Calculated properties

formula	space group	theory	result	lab value
Pd5InAs	P4/mmm	DFT-r2SCAN	volume per atom 16.2 Å³/atom	-
hollandite-type V<sub>4</sub>KO<sub>8</sub>(100) slab	-	DFT-r2SCAN	work function φ 3.74 eV	-
TaLiO<sub>2</sub>	P6<sub>3</sub>/mmc, no. 194	DFT-r2SCAN	formation enthalpy -2.59 eV atom⁻¹	-
spinel In<sub>2</sub>ZnO<sub>4</sub>	Fd-3m, no. 227	DFT-HSE06	magnetic moment 0.00 μB per atom	-
Ga<sub>2</sub>GeO<sub>5</sub>	Cmcm, no. 63	DFT-r2SCAN	density ρ 5.67 g/cm^3; decomposition energy ΔE<sub>d</sub> (compound minus competing phases) 56 meV/atom; E<sub>coh</sub> 4.90 eV atom⁻¹	Ga2GeO5 (Pnnm): density = 4.98 g/cm³
ThMn2Ge2	I4/mmm	DFT-r2SCAN	density ρ 8.58 g/cm^3; decomposition energy ΔE<sub>d</sub> (compound minus competing phases) -126 meV/atom; E<sub>coh</sub> 4.63 eV atom⁻¹; density of states at the Fermi level 0.26 per eV per atom	-
zincblende ZnS	-	AFQMC on the volume (with the RPA's size correction)	bulk modulus from auxiliary-field quantum Monte Carlo 77.5 GPa; V<sub>0</sub> (AFQMC) 19.71 Å³/atom; volume correction ΔV/V from AFQMC 0.7 %	bulk modulus = 77.1 GPa, volume = 19.09 Å³/atom (diffraction)
chalcopyrite InLiSe<sub>2</sub>	-	DFT-HSE06	formation enthalpy -1.01 eV atom⁻¹	-
SnVO4	P2/c	DFT-HSE06	calculated VBM–CBM gap 2.49 eV	-
MgCaSi	Pnma, no. 62	DFT-HSE06	calculated E<sub>g</sub>^dir 0.33 eV	band gap = 0.26 eV (photoemission)
Ti3CrGaGe3	P-31m	DFT-r2SCAN	density ρ 6.49 g/cm^3; decomposition energy ΔE<sub>d</sub> (compound minus competing phases) 210 meV/atom; E<sub>coh</sub> 4.32 eV atom⁻¹; density of states at the Fermi level 0.73 per eV per atom	-
SnZn<sub>2</sub>S<sub>4</sub>	I-42m, no. 121	DFT-HSE06	calculated VBM–CBM gap 2.89 eV	-
ScBiO<sub>3</sub>	R3c, no. 161	DFT-r2SCAN	incompressibility 84 GPa	-
CuKSe<sub>2</sub>	Pmmm, no. 47	r²SCAN+rVV10	magnetic moment 0.00 μB per atom	-
OsNdBr	P-3m1, no. 164	vdW-DF-cx	density ρ 8.28 g/cm^3; decomposition energy ΔE<sub>d</sub> (compound minus competing phases) 21 meV/atom; density of states at the Fermi level 0.45 per eV per atom	-
Bi$_{3}$IrO$_{7}$	Cmcm, #63	DFT-r2SCAN	incompressibility 150 GPa	-